Simulation summary

* Hf2CSi [R-3m]: PBE (remark: without LO-TO splitting) ω_max(Γ) 567 cm^-1
* Li2MgMnPd4 [R-3m, no. 166]: PET-OMat-S (machine-learned potential) (remark: without LO-TO splitting) ω_max(Γ) 374 cm^-1
* Si2GeSn [P-4m2]: GFN1-xTB (tight binding) (remark: without LO-TO splitting) ω_max(Γ) 351 cm^-1
* willemite-II Si3N4, +1.5% equibiaxial strain in (111): PBE (remark: without LO-TO splitting) ω_max(Γ) 883 cm^-1; vs expt.: unstrained Si3N4 (P63/m): highest zone-centre phonon 1047 cm⁻¹ (Raman)
* Ti2TaMoSi4 [Pmm2, no. 25]: PET-OMat-S (machine-learned potential) (remark: without LO-TO splitting) ω_max(Γ) 423 cm^-1
* Ca2OI2 [Cmmm, no. 65]: PBEsol (remark: without LO-TO splitting) ω_max(Γ) 363 cm^-1
* Cu2ScGaO4 [P-3m1]: PBE (remark: without LO-TO splitting) ω_max(Γ) 713 cm^-1
* ordered CoGe0.25Si0.75 [R3, no. 146], 1.5 GPa: PBE (remark: without LO-TO splitting) ω_max(Γ) 414 cm^-1
* Zn2SeTe [P3m1]: Stillinger-Weber (force field) (remark: without LO-TO splitting) ω_max(Γ) 314 cm^-1
* B1 VC, 6 GPa: GFN1-xTB (tight binding) (remark: without LO-TO splitting) ω_max(Γ) 458 cm^-1
* ordered Mg0.875Zn0.125Se [Cmmm, no. 65]: PBEsol (remark: without LO-TO splitting) ω_max(Γ) 322 cm^-1
* ordered InSb0.2As0.8 [Cm, no. 8]: GFN1-xTB (tight binding) (remark: without LO-TO splitting) ω_max(Γ) 230 cm^-1